First-principles data

Formula & Space group & System & Method & Remark & Result & measured \\
\hline
HfZr$_{2}$WF$_{12}$ & No. 166 & - & PET-OMat-S (machine-learned potential) & doubtful: it relaxed to a cell whose proportions differ from the given one's by over 8% & bulk modulus 75 GPa & - \\
B2 YZn & Pm-3m & - & optB88-vdW & - & volume 23 Å³/atom & volume = 22.56 Å³/atom (diffraction) \\
NaAuBr$_{2}$ & No. 166 & - & GGA-PBEsol & - & hole mass (harmonic mean over directions) 0.899 m_e & - \\
wurtzite ZnO & P63mc & - & DFT-LDA & - & bulk modulus 163 GPa & bulk modulus = 144 GPa (wurtzite, single crystal, average computed from measured stiffnesses) \\
SnO$_{2}$ & No. 227 & - & GLLB-SC & - & mean electron mass 0.33 m_e & SnO2 (P42/mnm): electron mass = 0.3 m_e (density-of-states) \\
corundum-type Ga$_{2}$O$_{3}$ & - & - & r2SCAN meta-GGA & - & theoretical smallest direct gap 3.684 eV & smallest direct gap = 5.3 eV (α (corundum)) \\
SnSi$_{5}$Ge$_{6}$ & No. 25 & -0.75% uniaxial strain along [010] & DFT-LDA & - & energy relative to the unstrained cell 0.557 meV/atom; uniaxial stress, positive in tension -1.110 GPa & - \\
Zr$_{3}$Si$_{3}$N$_{8}$ & No. 174 & on the lattice of Ge3Si3N8 & HSE06@PBE & - & theoretical band gap 2.1 eV & - \\